| formula | space group | case | theory | remark | result | observed |
|---|---|---|---|---|---|---|
| Co2Si | Fm-3m | +2% biaxial strain in the (001) plane, other dimensions held | r²SCAN | - | magnetic moment 0.4 Bohr magnetons per atom | - |
| Pd5SnSe2 | I4/mmm | +3% biaxial strain in the (001) plane | r2SCAN+D3(BJ) | without LO-TO splitting | highest optical phonon frequency at Γ 215 cm^-1 | - |
| tetragonal Sc₇GaN₈ | P4/mmm | - | r²SCAN | - | enthalpy of formation -1.9 eV per atom | - |
| hexagonal magnesium boronitride | P6₃/mmc | under biaxial strain of +1.5% in the (0001) plane | HSE | - | average volume per atom 13 Å³ per atom | unstrained Mg3BN3 (P63/mmc): volume = 12.46 Å³/atom (diffraction) |
| Sc2In2GaN5 | R-3m | - | revTPSS | - | effective mass of electrons 0.18 m₀ | - |
| tetragonal TiPt₆Pd | P4/mmm | under biaxial strain of +1% in the (001) plane | LAK | - | N(E) within ~0.2 eV of EF 0.858 states/eV per atom | - |
| rhombohedral RbVCl₆ | R3̄ | - | GGA-PBEsol | - | average volume per atom 25 Å³ per atom | - |
| rhombohedral AgSn₃ | R3̄m | - | GGA-PBEsol | - | average volume per atom 25 Å³ per atom | - |